* MgZnF4 (Cmmm), -1.6% uniaxial strain along [010]: GGA-PBE cell volume per atom 11.8 Å3/atom
* NbO₆Sr₂Ti (P4/mmm, No. 123): GGA-PBEsol cell volume per atom 12.4 Å3/atom
* C15 LaPt2 (Fd-3m): PET-OMat-S (machine-learned potential) cell volume per atom 20.2 Å3/atom [expt.: volume 19.58 Å³/atom (diffraction)]
* GeSiTaV (Pmm2, No. 25), external pressure of 16 GPa: PET-OMAD-S (machine-learned potential) cell volume per atom 13.7 Å3/atom
* Li5HfP3 (C2/c), -2.4% biaxial strain in the (001) plane: GGA-PBEsol cell volume per atom 16.7 Å3/atom
* C₄Hf₄OZr (R3m, No. 160): GGA-PBE cell volume per atom 12.6 Å3/atom
* CdO₄Sn₂Zn (I4mm, No. 107): PBE+D3 cell volume per atom 17.8 Å3/atom
* HfS₈Zr₃ (P1, No. 1): r²SCAN cell volume per atom 20.5 Å3/atom
* NbO₄V (Cmmm, No. 65), +3% (001) biaxial strain: r²SCAN cell volume per atom 11.5 Å3/atom
* 2H graphite (C): DFT-LDA cell volume per atom 8.7 Å3/atom [expt.: volume 8.82 Å³/atom (diffraction)]
* CoMoNbRu (Pmmm, No. 47), -1% (100) biaxial strain: DFT-LDA cell volume per atom 13.7 Å3/atom
* La₄Ni₃O₁₀ (I4/mmm, No. 139), +1.5% [001] uniaxial strain: GGA-PBEsol cell volume per atom 11.7 Å3/atom [expt.: unstrained La4Ni3O10 (Cmce): volume 12.16 Å³/atom (diffraction)]